Computed values

formula & symmetry & case & functional & remark & result & expt. \\
\hline
trigonal manganese silicon telluride & P-31c, No. 163 & - & PBEsol & not the ground state & lattice parameter a 6.908 angstrom; c 13.45 angstrom; mass density 5.894 g/cm³; avg. NN distance r$_{NN}$ 2.570 angstrom; smallest first-neighbour distance of manganese 2.789 angstrom; distance from Mn to its farthest first-shell neighbor 2.849 angstrom & a = 7.032, c = 14.249 Å (300 K, powder XRD) \\
trigonal W$_{2}$Mo$_{2}$S$_{7}$Te & P3m1, No. 156 & +0.8% [11-20] uniaxial strain & HSE06+D3 & - & lattice parameter a 3.181 angstrom; c 25.46 angstrom; mass density 6.751 g/cm³; avg. NN distance r$_{NN}$ 2.413 angstrom; smallest first-neighbour distance of molybdenum 2.373 angstrom; distance from Mo to its farthest first-shell neighbor 2.673 angstrom & - \\